We ran r2SCAN Berry phase and orbital centroids on the C_B(0,-1) C_B(1,-1) C_B(1,1) C_N(0,-2) C_N(0,0) C_N(1,0) defect in hBN and found that its dipole moment change on excitation is 13.7 D. When GaAs, doped with 10^18.8 cm⁻³ Be, grown at 400 °C with anion share 0.6 is calculated with VASP (PBEsol with hybrid band edges) (remark: in holes, at the solubility limit), the log10 doping limit (cm⁻³) is 19.12. We ran r2SCAN on Ba3 O4 Ra1 (Pm-3m, no. 221) and found that its ΔHf is -2.7 eV/atom. When the (211) surface of Y2Co (I4/mcm) (no spin) is calculated with PBE, the work function is 2.9 eV. We ran r2SCAN on Al1 B3 Fe3 Ga1 (Pmma, no. 51) and found that its ΔHf is -0.2 eV/atom. We ran r2SCAN on La1 Rb1 Se2 (R-3m, no. 166) and found that its magnetic moment per atom is 0.0 Bohr magnetons per atom. We ran r2SCAN on SiO2: α-quartz with 1 N and 3 O added, in charge state −1, structure 5fa70c and found that its energy relative to the initial configuration is -8.38 eV. When Au4 Yb1 (I4/m, no. 87) is calculated with r2SCAN+rVV10, the volume per atom is 19 Å3/atom. Experiment gives it a volume of 18.13 Å³/atom (diffraction).